Computed values

According to PET-MAD-S 1.6 (machine-learned potential), Ag2PbSnS4 (C2/m) (+1.6% uniaxial strain along [100], other dimensions held) has a strain energy Es of 1.381 meV/atom and a longitudinal stress in uniaxial tension (+) or compression (−) of 1.290 GPa.
At the DFT-PBE level, ordered In0.25Ga0.75N (P3m1, #156) (-1.6% uniaxial strain parallel to [0001]) shows a cell volume per atom of 13 Å³ per atom.
At the PET-OMat-S (machine-learned potential) level, NiAs-type MoN shows a cell volume per atom of 10 Å³ per atom. Experiment gives MoN (P63mc) a volume of 10.01 Å³/atom (diffraction).
According to DFT (r2SCAN), ordered Zr0.5Ti0.5O2 (Pmn21, #31) (under +6.75% shear between [100] and [010]) has an effective mass of electrons of 1.01 m_0.
According to PBE+D3(BJ), a two-dimensional crystal of ordered Bi2S1.5Te1.5 has an orientationally averaged effective hole mass (harmonic average) of 0.275 m_0.
According to GLLB-SC, ordered Ba0.5Sr0.5HfO3 (P4/mmm, #123) (under +1.2% shear between [110] and [001]) (remark: doubtful) has an orientationally averaged effective hole mass (harmonic average) of 1.443 m_0.
According to CHGNet 0.3.0 (machine-learned potential), O4TiV (Pmmm, #47) (under biaxial strain of -1% in the (001) plane) has a cell volume per atom of 10 Å³ per atom.
At the CHGNet 0.3.0 (machine-learned potential) level, O8SnZr3 (I-42m, #121) shows a cell volume per atom of 12 Å³ per atom.
At the rev-vdW-DF2 level, ordered Hf0.5Ti0.5Se2 (P-3m1, #164) (+3% uniaxial strain parallel to [11-20]) shows a calculated band gap of 0.0 eV.
At the PET-OMat-S (machine-learned potential) level, ordered In0.125Sc0.625Al0.25N (I-4m2, #119) shows a cell volume per atom of 14 Å³ per atom.
According to PBE+D4+U, BiCuO2 (P4mm, #99) has a density of states within about 0.2 eV of the Fermi energy of 0.150 states/eV per atom and an average vF of 4.926 10⁵ m/s.
At the DFT (LDA) level, TiMo3CN3 (P3m1) (+3.38% shear strain between [1-100] and [0001]) shows a density of states within about 0.2 eV of the Fermi energy of 0.304 states/eV per atom, a strain energy Es of 9.135 meV/atom and a shearing stress of 8.876 GPa.